DFT results

Q: What does HSEsol give for triclinic Bi₁₂NiTa₃O₂₈ (P1, No. 1) (remark: the magnetic order is undecided)?
A: The site magnetic moment (max.) is 0.27 μ_B and the μ_0M is 0.02 T.

Task: estimate the r²SCAN result for the (10-1) surface of Lu2ZrO5 (C2/c) (remark: may be polar).
Answer: surface energy per unit area 1.95 J/m²

Task: estimate the r²SCAN result for ZnHfN2 (Pna21).
Answer: calculated density 8.44 g cm⁻³, signed distance to the hull of all other phases (positive above) 56 meV per atom and cohesive energy (E_coh) 5.47 eV/atom

Q: What does r²SCAN give for CsN3O4 (Pca21)?
A: The net spin moment is 0.00 μB per atom.

Task: estimate the r²SCAN result for hexagonal La₅RuPb₃ (P6₃/mcm, No. 193).
Answer: calculated density 8.03 g cm⁻³, signed distance to the hull of all other phases (positive above) 52 meV per atom, cohesive energy (E_coh) 4.50 eV/atom and D(E_F) 0.79 per eV per atom

Task: estimate the r²SCAN result for the (215) tetragonal Ho₅ZnIn₄ surface (P4/mmm, No. 123).
Answer: surface energy per unit area 1.12 J/m²

Task: estimate the r2SCAN+rVV10 result for monoclinic Mg₃TeSe₂ (Cc, No. 9).
Answer: donor level depth E_C − E_D (hydrogenic model) 64.3 meV, donor Bohr radius 16.2 angstrom and static dielectric constant for point-charge screening 6.9

Task: estimate the r²SCAN result for MnInAlSe4 (I-4).
Answer: site magnetic moment (max.) 4.31 μ_B, μ_0M 0.00 T and energy change from FM to the most stable non-FM ordering -6 meV per magnetic atom

Q: What does r²SCAN give for monoclinic Ba₂₄Cr₇O₄₄(SO₄) (Cm, No. 8)?
A: The shear modulus is 15 GPa and the modulus of elasticity is 40 GPa.

When GeS2 (amorphous) is measured, the optical gap is 3.07 eV.
Task: estimate the HSE result for germanium disulfide-II.
Answer: calculated bandgap 3.57 eV

Task: estimate the HSE06 with spin-orbit coupling where it matters, at 300 K result for monoclinic zinc iodate (Zn(IO₃)₂) (P2₁, No. 4).
Answer: HSE06 electron DOS mass 3.75 m₀

As measured, MnGa2S4 (I-4) has a band gap of 3.47 eV (single crystal, in the basal plane, spectroscopic ellipsometry) and a band gap of 3.75 eV (single crystal, along c, spectroscopic ellipsometry). As measured, MnGa2S4 (α, C2/c) has a density of 3.6 g/cm³ (X-ray density).
Task: estimate the r2SCANh result for MnGa2S4 (I-4).
Answer: calculated direct band gap 3.50 eV, calculated band gap including spin-orbit coupling 3.50 eV, calculated density 3.49 g cm⁻³ and signed distance to the hull of all other phases (positive above) -21 meV per atom

Task: estimate the vdW-DF-cx result for the (001) orthorhombic TaMoTe₄ surface (Pmn2₁, No. 31).
Answer: surface energy per unit area 0.25 J/m²

Q: What does r²SCAN give for the (131) face of monoclinic sodium zirconate (Na₂ZrO₃) (C2/c, No. 15)?
A: The surface energy per unit area is 0.72 J/m².

Q: What does r²SCAN give for SrSeO4 (I41/a)?
A: The shear modulus is 35 GPa and the modulus of elasticity is 92 GPa.

Task: estimate the band alignment in G0W0 (on r2SCAN's bands) result for the (100) surface of CsTbZnSe3 (Cmcm) (remark: 4f levels left out).
Answer: E_vac − E_VBM at the G0W0 level 5.84 eV and electron affinity χ at the G_0W_0 level 2.05 eV

Task: estimate the HSE result for orthorhombic Ba₂La₂Se₅ (Cmce, No. 64).
Answer: calculated bandgap 2.13 eV

Task: estimate the BEEF-vdW, on RPBE's structures result for the (010) surface of Ca2DyPd3 (Cmmm).
Answer: H adsorption energy (BEEF-vdW) -0.30 eV, S adsorption energy (BEEF-vdW) -2.37 eV and E_ads(H) − E_ads(S) (BEEF-vdW) 2.07 eV

Q: What does r²SCAN give for nickel at an interstitial site in rhombohedral Zr₅CN₄ (R3̄m, No. 166)?
A: The binding energy E_b of one inserted Ni atom is -4.69 eV, the relaxation volume Ω_rel of an interstitial nickel atom is 13.6 Å3 and the Δμ_tot of the cell upon incorporation of a single Ni atom is 0.00 μ_B.

Task: estimate the r2SCAN+rVV10 result for cryolite-type sodium hexafluorochromate(III).
Answer: shear modulus 29 GPa and modulus of elasticity 75 GPa

Task: estimate the r²SCAN result for the (130) orthorhombic Pd₂Te surface (Cmc2₁, No. 36).
Answer: vacuum work function 4.78 eV

Task: estimate the r2SCAN+rVV10 result for the (100) rocksalt strontium oxide surface.
Answer: surface energy per unit area 0.76 J/m²

Task: estimate the HISS result for TiMoN2 (P63/mmc).
Answer: calculated electronic band gap at the HISS level 0.00 eV

Task: estimate the r²SCAN result for trigonal Pd₈Ge₃ (P3̄, No. 147).
Answer: shear modulus 37 GPa and modulus of elasticity 102 GPa

Task: estimate the r²SCAN result for Nb2Ge (Pnma).
Answer: calculated density 8.36 g cm⁻³, signed distance to the hull of all other phases (positive above) -16 meV per atom, cohesive energy (E_coh) 6.09 eV/atom and D(E_F) 0.37 per eV per atom

Task: estimate the r2SCAN+rVV10 result for monoclinic HgSnSbP (Cc, No. 9).
Answer: bulk modulus 54 GPa

Q: What does G0W0 with the Wannier-Mott model (from r2SCAN) give for orthorhombic BaCdO₂ (Pnma, No. 62) (remark: with the binding by the Wannier-Mott model)?
A: The calculated optical band gap (G0W0-BSE) is 2.31 eV and the lowest zero-momentum exciton energy E_X (G0W0/BSE) is 2.41 eV.

Task: estimate the r²SCAN result for the (10-1) surface of WGeAs (C2/m).
Answer: vacuum work function 4.86 eV

Q: What does r²SCAN give for orthorhombic LiIn₂I₃ (Pnma, No. 62)?
A: The shear modulus is 6 GPa and the modulus of elasticity is 16 GPa.

Q: What does r²SCAN give for the (101) orthorhombic Y₂AgSe surface (Cmcm, No. 63)?
A: The surface energy per unit area is 0.82 J/m².

Q: What does RPBE give for tetragonal La₂Pt₃GaSi₄ (P4̄m2, No. 115)?
A: The E_ads(H) from RPBE is -0.29 eV.

Task: estimate the r²SCAN result for hydrogen at an interstitial site in rhombohedral V₅Al₂C₃ (R3̄m, No. 166).
Answer: relaxation volume Ω_rel of an interstitial hydrogen atom 1.1 Å3 and Δμ_tot of the cell upon incorporation of a single H atom 0.00 μ_B